Simulation summary

When InAs3O9 (Cc, monoclinic) is calculated with r²SCAN, the bulk modulus is 42 GPa.
When thorium monosilicide (Cmcm, orthorhombic) is calculated with r²SCAN+rVV10, the bulk modulus is 103 GPa.
We ran r²SCAN on SrNb3Cl3F6 (C2/m, monoclinic) and found that its bulk modulus is 27 GPa.
We ran r²SCAN on MnPd6Bi (R-3m) and found that its bulk modulus is 151 GPa.
We ran r²SCAN on Hf12TlPbGe4C6 (P-6, hexagonal) and found that its bulk modulus is 155 GPa.
We ran r²SCAN on Sm3IrIn5 (P-62m) and found that its bulk modulus is 61 GPa.
We ran r²SCAN+rVV10 on magnesium tetrafluoroborate (C2/m, monoclinic) and found that its bulk modulus is 25 GPa.
We ran r²SCAN on CoMn2V3O8 (R-3m) and found that its bulk modulus is 176 GPa.
We ran r²SCAN on zirconium diphosphide (I4/mcm, tetragonal) and found that its bulk modulus is 134 GPa.
We ran PBEsol on β-Mn-type Mo3Al2C and found that its bulk modulus is 235 GPa. As measured, it has a bulk modulus of 222 GPa (give or take 15, at 293 K, by x-ray diffraction under pressure, on a polycrystal).
We ran r²SCAN+rVV10 on BaMg3GeBiI (P-3m1) and found that its bulk modulus is 27 GPa.
When HfAu9 (C2/m, monoclinic) is calculated with r²SCAN, the bulk modulus is 156 GPa.
We ran r²SCAN on Li18Cd11Sn9AsHS39 (P1, triclinic) and found that its bulk modulus is 37 GPa.
We ran r²SCAN on Tl4ZrO4 (P-1, triclinic) and found that its bulk modulus is 24 GPa.
We ran PBEsol on Cr2AlC MAX phase (P63/mmc) and found that its bulk modulus is 203 GPa. In the lab, it shows a bulk modulus of 165 GPa (powder, synchrotron X-ray diffraction in diamond-anvil cell).
We ran r²SCAN on Zr2Mn2FeAl (Cmcm, orthorhombic) and found that its bulk modulus is 82 GPa.
When TaAu2 (I4/mmm, tetragonal) is calculated with r²SCAN, the bulk modulus is 182 GPa.
We ran r²SCAN on Sc3V2Si3 (P63/mcm) and found that its bulk modulus is 101 GPa.
When Fe12GeSi8Te3 (P4mm) is calculated with r²SCAN, the bulk modulus is 50 GPa.
We ran r²SCAN on Ru5ZnAl7 (P4/nmm) and found that its bulk modulus is 187 GPa.
When Pd2Cd3 (P4132, cubic) is calculated with r²SCAN+rVV10, the bulk modulus is 116 GPa.
When SnGe3W4O16 (R3, rhombohedral) is calculated with r²SCAN, the bulk modulus is 14 GPa.
We ran r²SCAN on GdAg7ZnSn3Te4Se8 (P1, triclinic) and found that its bulk modulus is 37 GPa.
We ran r²SCAN on LiBi3O8 (P21/c, monoclinic) and found that its bulk modulus is 108 GPa.
When Li2MgGeTe4 (I-42m, tetragonal) is calculated with r²SCAN+rVV10, the bulk modulus is 30 GPa.
We ran r²SCAN on Fe2CoPt (P4/mmm, tetragonal) and found that its bulk modulus is 206 GPa.
We ran r²SCAN on Mn2VAl (Fm-3m, cubic) and found that its bulk modulus is 106 GPa.
When W3Ni4Pt2 (P21/m) is calculated with r²SCAN, the bulk modulus is 288 GPa.
We ran r²SCAN+rVV10 on MoSb2O6(SO4)2 (R-3, rhombohedral) and found that its bulk modulus is 49 GPa.
When Cr8PaSn8As7O48 (Cmm2, orthorhombic) is calculated with r²SCAN+U, the bulk modulus is 219 GPa.
When Ba10Ni5Ta4O30 (R-3m) is calculated with r²SCAN+U, the bulk modulus is 104 GPa.
When ScZr2N2 (R-3m, rhombohedral) is calculated with r²SCAN, the bulk modulus is 171 GPa.